DFT results

HfSiC2 in R3m, neutral Si vacancy, 28-atom cell, from the pure elements / DFT-PBEsol (remark: doubtful: it includes the strain energy of another functional's geometry) / E_form 6.77 eV
TiCu2, film with its surfaces parallel to the (001) planes, slab thickness of about 9 Å, indexed in the ordered cell, Cu atoms nearest the surface replaced with Co / optB88-vdW / computed band gap E_g 0.00 eV
Ga4Sb3As in P-43m / PET-OMat-S (machine-learned potential) / transverse wave speed c_T in a polycrystalline solid 2.385 km s⁻¹ / θ_D^el 258.0 K
CoCu(100) slab in C2/m, 12.3 Å thin film / DFT-PBE / density of electronic states g(E) within roughly 0.2 eV on either side of the Fermi level 0.882 states/eV per atom / spin polarisation in the vicinity of the Fermi level -62.08 % / largest atomic spin magnetic moment 1.706 μB
ordered W0.5Mo0.5O3 in Pm, nanosheet, 2 layers thick / rev-vdW-DF2 (remark: doubtful) / conduction band minimum below the vacuum level 7.21 eV
InGaSe2 in Pm / SevenNet-l3i5+D3(BJ) (machine-learned potential) / softest optical mode frequency at q = 0 (negative if unstable) 33.75 cm⁻¹
ordered Ga0.75Al0.25Te0.125Se0.875 in P3m1 / PBE+D3(BJ) / a 3.807 Å / c 32.17 Å
SrCaPCl in P4/mmm / DFT-PBE (remark: doubtful: the gap is so narrow that the bands may be inverted) / electron effective mass m* 0.16 m_0
alpha-lithium aluminum oxide(11-20) slab, 8.5 Å thin film / PBEsol+D3(BJ) / ionisation energy 5.94 eV
Bi3SbTe6 in Pm, nanosheet, 2 layers thick / HSE06@PBE / conduction band minimum below the vacuum level 4.24 eV
ordered Ga0.25Al0.75N in P3m1, (0001) biaxial strain, ε_∥ = +3% / HSE06@PBE / computed largest energy gap near the Fermi level 4.272 eV / computed highest occupied to lowest unoccupied eigenvalue gap 4.272 eV; vs experiment: Ga0.25Al0.75N (alloy, wurtzite, P63mc): band gap 5.25 eV (film, 300 K, deep-UV photoluminescence)
pyrite-type PtSb2 in Pa-3, neutral Sb-on-Pt antisite, 24-atom cell / DFT-r2SCAN / density of electronic states g(E) within roughly 0.4 eV on either side of the Fermi level 0.242 states/eV per atom
zinc metastannate in C2/m / DFT-PBE / shortest interatomic distance d_min 1.908 Å
ordered In0.2Ga0.8Sb(11-20) slab in R3m, 4.4 Å thin film / DFT-PBEsol / ionisation energy 4.84 eV
NbWMoSi6 in Fmm2, (100) surface, 9.1 Å film / DFT-r2SCAN / computed band gap E_g 0.00 eV
Pb4Sn4S4Te3Se in R3m / DFT-PBEsol / calculated density 7.121 g cm⁻³ / average nearest-neighbor distance 2.928 Å / a 8.545 Å / c 20.95 Å / mean nearest-neighbour (NN) distance of selenium for a coordination number of 6 3.074 Å / mean nearest-neighbour (NN) distance of tellurium for a coordination number of 6 3.136 Å
ordered Ba0.5Sr0.5RuO3 in Imm2, neutral oxygen vacancy (site 1 of 3), 30-atom supercell / DFT-r2SCAN / density of electronic states g(E) within roughly 0.4 eV on either side of the Fermi level 0.302 states/eV per atom / spin polarisation in the vicinity of the Fermi level -64.79 % / net spin magnetization integrated over the cell 12.01 μB / largest atomic spin magnetic moment 1.532 μB
ferrous sulfide in P4/nmm, nanosheet, 1 ML / PBE+D3(BJ) / cleaving energy 0.48 J/m2
Ca2SrPBi, film with its surfaces parallel to the (110) planes, slab thickness of about 9 Å, indexed in the ordered cell, Bi atoms nearest the surface replaced with As / DFT-PBE / conduction band minimum below the vacuum level 3.22 eV
bismuth telluride chloride in P6_3mc, nanosheet, 1 ML / PBE+D3 (remark: doubtful) / conduction band minimum below the vacuum level 4.12 eV
CoPtSi2 in Pmn21, Pd substituting for Pt, 1 in 8 / DFT-PBEsol / a 3.410 Å / lattice constant b 5.250 Å / c 5.875 Å / avg. dopant–NN distance (10 neighbors) 2.563 Å / relative variation of the volume per atom -0.191 %
ordered AlAs0.5Sb0.5 in R3m, tin atom occupying an aluminum lattice site (next to 3 As and 1 Sb), sublattice concentration 1/14 / PBE0 (remark: doubtful) / net spin magnetization integrated over the cell 1 μB
CoAl3 in R-3m / PET-OMat-S (machine-learned potential) / mean atomic volume 14.4 Å^3/atom
rhenium nitride tetrachloride in I4 / DFT-HSE06 / computed highest occupied to lowest unoccupied eigenvalue gap 1.759 eV
Co2ZrSi2(100) slab in I4/mmm, 7.4 Å thin film / DFT (LDA) (remark: doubtful: it includes the strain energy of another functional's geometry) / E_surf 2.99 J/m2
MnP-type PtGe in Pnma / DFT-PBE (remark: doubtful: it includes the strain energy of another functional's geometry) / E_form -0.44 eV per atom; vs experiment: formation enthalpy -90.79 kJ/mol, or -0.4705 eV/atom (direct synthesis calorimetry)
MgIn2S4 in Fd-3m / RPBE / E_form -0.81 eV per atom
RuCoNi2Si8 in P4/mmm, Al substituting for Ni, 1 in 4 / PET-OMat-S (machine-learned potential) / substitution energy 2.02 eV
IGZO in R3m / DFT-PBE / mean atomic volume 12.2 Å^3/atom
α-quartz GeO2 in P3121, (0001) surface, 5.7 Å film / DFT-PBEsol / conduction band minimum below the vacuum level 6.23 eV
VBC in P-6m2, neutral carbon vacancy, relative to the pure elements, supercell of 36 atoms / PET-OMat-S (machine-learned potential) / E_form -0.39 eV
Cu in Fm-3m, (110) surface, 13.9 Å film / DFT-PBEsol / WF 4.46 eV; vs experiment: work function 4.7 eV (fcc, (110) face)